First-principles data

Al4As3Ga2Sb3 (P3m1, #156) by r2SCAN+rVV10 → V/N 26 Å³ per atom
Ba3Ge2O6Sr (P-3m1, #164), +2% (10-10) biaxial strain by r²SCAN → V/N 19 Å³ per atom
SnMoSSe3 (Pm) by rVV10 → V/N 24 Å³ per atom
AsAu2Na (Cmcm, #63) by GGA-PBEsol → V/N 21 Å³ per atom
cadmium diarsenide (I4122, #98) by r²SCAN → V/N 25 Å³ per atom
Ge3Si (P21/m, #11), -1% (001) biaxial strain by GFN1-xTB (tight binding) → V/N 23 Å³ per atom
GeSe2Sn (R-3m, #166) by r²SCAN → V/N 25 Å³ per atom
CaSnNb2O8 (I-4m2) by HSE → V/N 14 Å³ per atom
Li12As2BiP (Imm2), -2.4% uniaxial strain along [010] by GGA-PBEsol → V/N 16 Å³ per atom
chromium(II) selenide (P63/mmc, #194) by vdW-DF-cx → V/N 19 Å³ per atom; vs lab value: volume = 17.69 Å³/atom (diffraction)
C8H8I4 (P21/c, #14) by rVV10 → V/N 15 Å³ per atom
PtV (P4/nmm, #129) by PET-OMat-S (machine-learned potential) → V/N 15 Å³ per atom; vs lab value: PtV (P4/mmm): volume = 14.08 Å³/atom (diffraction)